AlP (#194) by PET-OMat-S (machine-learned potential) -> volume 20 Å³/atom
Ca₃AsP (#221) by LDA+SOC -> volume 30 Å³/atom
TiZrO₄ (#119), under biaxial strain of +1% in the (001) plane by DFT (PBE) -> volume 13 Å³/atom
AlGaSb₂ (#160), under biaxial strain of -1% in the (0001) plane by PET-MAD-S 1.6 (machine-learned potential) -> volume 29 Å³/atom
AlGaIn₂N₄ (#156), under biaxial strain of +1% in the (11-20) plane by GFN1-xTB (tight binding) -> volume 15 Å³/atom
Bi₂Sb₄SeTe₈ (#8), under biaxial strain of +4.5% in the (100) plane by SevenNet-l3i5+D3(BJ) (machine-learned potential) -> volume 33 Å³/atom
Si2P2O (Cmc21), +2% biaxial strain in the (001) plane by PBE+D4 -> volume 18 Å³/atom
AgLiCl₂ (#166), [1-100] axis strained uniaxially by +0.8% by SevenNet-l3i5 (machine-learned potential) -> volume 20 Å³/atom
Al₂GaAs₃ (#156), [1-100] axis strained uniaxially by -1.6% by GFN1-xTB (tight binding) -> volume 22 Å³/atom
Sn₄S₅Se₂Te (#8), under biaxial strain of +1.5% in the (001) plane by DFT (PBEsol) -> volume 26 Å³/atom
Sn₂Ni₃Ag₂ (#8) by DFT (PBEsol) -> volume 16 Å³/atom
AlGaInN₃ (#156), [11-20] axis strained uniaxially by +1.2% by DFT (PBEsol) -> volume 12 Å³/atom
HfTiZr2O8 (I-42m), +0.75% biaxial strain in the (001) plane by DFT (PBEsol) -> volume 11 Å³/atom
VDyC₄ (#55) by DFT (PBE) -> volume 9 Å³/atom
HgCoF5 (P21/c) by PBE+U -> volume 15 Å³/atom
L10 FeNi, [001] axis strained uniaxially by -0.8% by DFT (PBEsol) -> volume 11 Å³/atom; vs measured: unstrained FeNi (P4/mmm): volume = 11.49 Å³/atom (diffraction)